Formula	Symmetry	Functional	Result	experimental value
Ag2GeHgS2Se2	C2	DFT-HSE06	calculated direct band gap 0.93 eV	-
AsP3Si2Zn2	C2	DFT-HSE06	calculated direct band gap 1.90 eV; calculated electronic band gap Eg with SOC included 1.88 eV	-
BeAl2O4	Pnma	DFT-HSE06	calculated direct band gap 8.33 eV	band gap 9.0 eV (single crystal, 300 K, estimate from VUV reflection and luminescence excitation spectra)
perovskite CrGdO3	-	r2SCAN+U+rVV10	calculated direct band gap 3.01 eV	band gap 3.21 eV (powder, UV-Vis diffuse reflectance)